DFT results

MoSeS (space group P-6m2, no. 187), temperature: 300, bands: hse06, carriers: holes, doping: 19 by derived from HSE06+D3 and from r2SCAN's bands fitted to HSE06's (with spin-orbit coupling) → calculated band gap with spin-orbit coupling 1.06 eV [experiment: MoSeS (P3m1): optical gap = 1.78 eV (film, 1 layer, 0 K, photoluminescence of the neutral exciton)]
CdCaI<sub>4</sub> (space group P2/m, no. 10) by HSE06 hybrid DFT → calculated band gap 3.33 eV
Cs2PoSe3 (space group Cm) by r2SCAN+rVV10 → energy above competing phases 15 meV/atom
FeLuB<sub>4</sub> (space group Cmmm, no. 65) by r2SCAN meta-GGA → shear modulus 196.3 GPa, Young's modulus 448 GPa
AgTaO3 (space group R-3c), temperature: 300 by r2SCAN meta-GGA → lattice thermal conductivity in its best direction at 300 K by the Boltzmann equation in r2SCAN 5.33 W/(m K), lattice thermal conductivity in its worst direction at 300 K by the Boltzmann equation in r2SCAN 5.06 W/(m K), ratio of the best direction's lattice thermal conductivity to the worst's at 300 K by the Boltzmann equation in r2SCAN 1.05, mean lattice thermal conductivity with one isotope of each element at 300 K by the Boltzmann equation in r2SCAN 5.15 W/(m K), mean width of the phonons, as a share of their frequency, in r2SCAN at 300 K 4.1 %, share of the lattice thermal conductivity that is tunnelling between modes at 300 K by the Boltzmann equation in r2SCAN 14 %
Sn<sub>2</sub>Ni (space group I4/mcm, no. 140) by r2SCAN meta-GGA → formation energy -0.03 eV/atom
KOH (space group P2<sub>1</sub>/c, no. 14) by r2SCAN meta-GGA → volume 13.6 Å³/atom [experiment: volume = 14.04 Å³/atom (diffraction)]
Sr<sub>8</sub>H<sub>8</sub>I<sub>5</sub>Br<sub>3</sub> (space group Pm, no. 6) by r2SCAN meta-GGA → volume 25.3 Å³/atom
K3Ag3Bi2 (space group R-3m) by r2SCAN+rVV10, averaged at 300 K → mean hole mass 0.82 mₑ
Cs2RbYF6 (space group Fm-3m) by TASK → calculated excess of the least direct gap over the band gap in TASK 0.01 eV
NiPt<sub>2</sub>Si (space group I4/mcm, no. 140) by r2SCAN meta-GGA → volume 13.4 Å³/atom
NaSrBrCl2 (space group P63mc) by DFT (PBEsol) → magnetic moment 0.00 μB/atom
Be<sub>2</sub>Co<sub>2</sub>Th (space group I4/mmm, no. 139) by phonons alone in r2SCAN, at 300 K → mean free path of electrons at 300 K in r2SCAN 7.0 nm
Ga<sub>3</sub>PdCa (space group Cmcm, no. 63) by r2SCAN meta-GGA → resistivity at 300 K 21.0 μΩ cm
PbNbNBr4 (space group C2) by r2SCAN+rVV10 (remark: or more) → electron mass in the heaviest direction 50 mₑ
TiGa<sub>2</sub>ZnN<sub>4</sub> (space group P2<sub>1</sub>, no. 4) by DD-r2SCANH with spin-orbit coupling → calculated band gap 4.16 eV